Compound & Symmetry & System & lab value & Theory & Remark & E$_{vac}$ − E$_{CBM}$ [eV] \\
\hline
M-NbYO$_{4}$(1 1 0) surface & - & slab thickness = 14.4 Å & - & HSE06@PBE & - & 1.18 \\
cubic Ag$_{2}$O(1 1 1) surface & - & slab thickness = 10.9 Å & - & LDA & - & 5.08 \\
SnO & Pmn2$_{1}$ & ultrathin sheet, thickness 1 layer & SnO (P4/nmm): electron affinity 3.8 eV (printed film about 4 nm thick, UPS) & SCAN & - & 2.83 \\
rocksalt SrTe(1 1 0) surface & Fm$\bar{3}$m & slab thickness = 4.8 Å & SrTe (Fm-3m): electron affinity 2.4 eV (temperature dependence of conductivity and thermionic emission) & HSE06+D3(BJ) & - & 2.21 \\
Cs$_{2}$O(11$\bar{2}$0) surface & R$\bar{3}$m & slab thickness = 8.5 Å & Cs2O (R-3m): electron affinity 0.6 eV (approximate) & HSE06@PBE & - & 1.26 \\
GaAlAs2 & Pmn21 & (100) surface, 8.0 Å film & - & SCAN & - & 4.06 \\
GaIn$_{2}$AsP$_{2}$(0 1 0) surface & Cc & slab thickness = 12.3 Å & - & LDA & - & 4.14 \\
Si$_{3}$GeSn$_{2}$(1 0 0) surface & Imm2 & 4.1 Å film with H-terminated surfaces & - & HSE06 & - & 3.10 \\
WSSe & R3m & ultrathin sheet, N = 2 layers & - & HSE06@PBE & doubtful & 2.96 \\
AlGaSbAs(11$\bar{2}$0) surface & R3m & slab thickness = 4.2 Å & - & HSEsol & - & 3.51 \\
GaInS$_{2}$ & P6$_{3}$mc & ultrathin sheet, N = 2 layers & - & r2SCAN+D3(BJ) & doubtful & 4.83 \\
MgBeO2 & P3m1 & (11-20) surface, 7.5 Å film & - & PBE & - & 1.87 \\